DFT results

When hexagonal Hf2TlC (P6_3/mmc, #194) (+1.5% strain applied along the [0001] axis) is calculated with r²SCAN, the unit cell dimension a is 3.321 Å, the length of lattice vector c is 14.95 Å, the density ρ is 13.34 g/cm^3, the mean nearest-neighbour distance is 2.493 Å, the d_min(Hf–first shell) is 2.267 Å and the longest center-to-vertex distance in the Hf coordination polyhedron is 2.267 Å. In the lab, unstrained Hf2TlC (M2AX (211 MAX phase), P63/mmc) shows a density of 13.65 g/cm³ (theoretical density from lattice parameters). In the lab, unstrained Hf2TlC (MAX phase, P63/mmc) shows a = 3.32, c = 14.62 Å.

When monoclinic Na2LiCa6N3Te3 (C2/m, #12) is calculated with r²SCAN, the density ρ is 3.685 g/cm^3, the mean nearest-neighbour distance is 2.517 Å, the unit cell dimension a is 11.46 Å, the lattice constant b is 6.855 Å, the length of lattice vector c is 8.253 Å and the conventional-cell β is 93.06 deg.

We ran SevenNet-l3i5 (machine-learned potential) on cubic potassium hexafluoroaluminate (K3AlF6) (Fm-3m, #225) (+1% (001) biaxial strain) and found that its strain energy per atom is 0.926 meV atom⁻¹ and its mean in-plane stress (negative in compression) is 0.878 GPa.

We ran HISS on In4GaP5 (I-4) and found that its volume is 24 Å^3/atom.

We ran r²SCAN on monoclinic Au8Ba2Bi3Sb (Pm, #6) (remark: doubtful: it includes the strain energy of another functional's geometry) and found that its heat of formation is -0.3 eV/atom.

When tetragonal Rh5MgAl4 (P4/mmm, #123) is calculated with GGA-PBEsol, the B_0 is 187 GPa.

When Sr2Ni3O5 (Immm) is calculated with GGA-PBEsol, the volume is 12 Å^3/atom.

When SmCo2P2 (I4/mmm) (-1.6% uniaxial strain along [001]) is calculated with GGA-PBEsol, the unit cell dimension a is 3.818 Å, the length of lattice vector c is 9.469 Å, the density ρ is 7.942 g/cm^3, the mean nearest-neighbour distance is 2.370 Å, the d_min(Sm–first shell) is 2.969 Å and the longest center-to-vertex distance in the Sm coordination polyhedron is 3.041 Å.

When rhombohedral ScCu2TaO6 (R3, #146) is calculated with r²SCAN (remark: doubtful), the volume is 11 Å^3/atom.

When FeRh2Te4 (P-1) is calculated with DFT-LDA, the magnetic moment per atom is 0.0 μB per atom.

When hexagonal Gd3NiAl3Ge2 (P-62m, #189) is calculated with MACE-MPA-0 (machine-learned potential), the elastic stiffness coefficient c44 is 71.13 GPa, the Poisson's ratio (Hill) is 0.250, the longitudinal wave velocity of the polycrystalline aggregate is 4.521 km/s, the shear sound speed (polycrystalline) is 2.609 km/s and the elastic Debye temperature θ_D is 318.0 K.

We ran MS-PBEl on monoclinic C2CuN2Se2 (C2/m, #12) (under an applied pressure of 0.5 GPa) and found that its N(E) within ~0.2 eV of E_F is 0.217 states/eV per atom, its spin polarization ratio near the Fermi energy is -18.34 % and its max. atomic spin moment m_s is 0.259 Bohr magnetons.

We ran GGA-PBEsol on rhombohedral Ga4AlN2As3 (R3m, #160) (-1% strain applied along the [1-100] axis) and found that its N(E) within ~0.2 eV of E_F is 0.071 states/eV per atom, its strain energy per atom is 0.553 meV atom⁻¹ and its uniaxial stress (tension positive) is -1.027 GPa.

We ran PET-OMat-S (machine-learned potential) on monoclinic Cd3Zn4SSe6 (Cm, #8) (+1.5% [010] uniaxial strain, lateral dimensions fixed) and found that its strain energy per atom is 1.477 meV atom⁻¹ and its uniaxial stress (tension positive) is 1.210 GPa.

When a sheet of MgCl2 is calculated with TASK, the ionisation energy is 8.9 eV.

When monoclinic W5Te8 (C2/m, #12) (-1.5% strain applied along the [001] axis) is calculated with GGA-PBEsol, the N(E) within ~0.4 eV of E_F is 0.544 states/eV per atom, the strain energy per atom is 2.144 meV atom⁻¹ and the uniaxial stress (tension positive) is -2.028 GPa.

When HT-TiPtGe (Pnma, #62) (-0.75% (001) biaxial strain) is calculated with r²SCAN, the longest center-to-vertex distance in the Pt coordination polyhedron is 3.088 Å and the lattice strain Δd/d_0 of the (001) planes is 0.638 %.

We ran r²SCAN on orthorhombic Nb2Ru3IrCo2 (Pmm2, #25) (under an applied pressure of 5 GPa) and found that its longest center-to-vertex distance in the Ir coordination polyhedron is 2.747 Å and its volume change is -1.679 %.

When monoclinic Sr2TeSeS2 (Pm, #6) is calculated with rev-vdW-DF2, the volume is 28 Å^3/atom.

We ran optPBE-vdW on monoclinic Cu2In3Au2 (C2/m, #12) and found that its N(E) within ~0.2 eV of E_F is 0.334 states/eV per atom.

When trigonal CsKGe2Bi2 (P3m1, #156) is calculated with PET-OMat-S (machine-learned potential) (remark: without LO-TO splitting), the highest optical phonon frequency at Γ is 167 1/cm.

When HfS3 (P21/m) (+1% uniaxial strain along [010]) is calculated with SCAN0, the calculated smallest direct gap is 2.963 eV. In experiments on HfS3 (monoclinic ZrSe3-type, P21/m), the smallest direct gap is 2.3 eV (nanostructure, UV-vis-NIR absorption).

When monoclinic TaTi2S2Se4 (Cm, #8) (-0.5% (001) biaxial strain) is calculated with r2SCAN+D3(BJ), the N(E) within ~0.2 eV of E_F is 0.412 states/eV per atom, the strain energy per atom is 0.561 meV atom⁻¹ and the mean in-plane stress (negative in compression) is -0.848 GPa.

We ran r²SCAN on tetragonal SrMg6Al2 (P4/mmm, #123) (+1.5% biaxial (001) strain at constant perpendicular cell length) and found that its strain energy per atom is 3.107 meV atom⁻¹ and its mean in-plane stress (negative in compression) is 1.282 GPa.